Within r2SCAN meta-GGA, Mg$_4$FeAlO$_7$ [P6$_3$/mmc, #194] is found to have a total magnetic moment per atom of 0.39 μB per atom. Within PBE+D3, Li$_4$SrSe$_2$I$_2$ [P4/mmm, #123] is found to have an elastic constant C$_{13}$ of 16.41 GPa, an elastic constant C$_{33}$ of 34.94 GPa, an elastic constant C$_{44}$ of 8.40 GPa, a ν (Hill average) of 0.303, a longitudinal sound velocity v$_l$ (polycrystalline) of 3.377 km s⁻¹ and a transverse wave speed c$_T$ in a polycrystalline solid of 1.796 km s⁻¹. In experiments on MgZnO2 (alloy, P63mc), the band gap is 4.5 eV (film). MgZnO$_2$ [P3m1, #156] (biaxial ε$_∥$ = +1%, (0001) plane) was studied in GW (G₀W₀@PBE), where its calculated lowest direct bandgap equals 3.381 eV. Within MS2, Pb$_2$ZrHfO$_6$ [Amm2, #38] (remark: doubtful: it includes the strain energy of another functional's geometry) is found to have a formation energy from the elements of -2.68 eV atom⁻¹.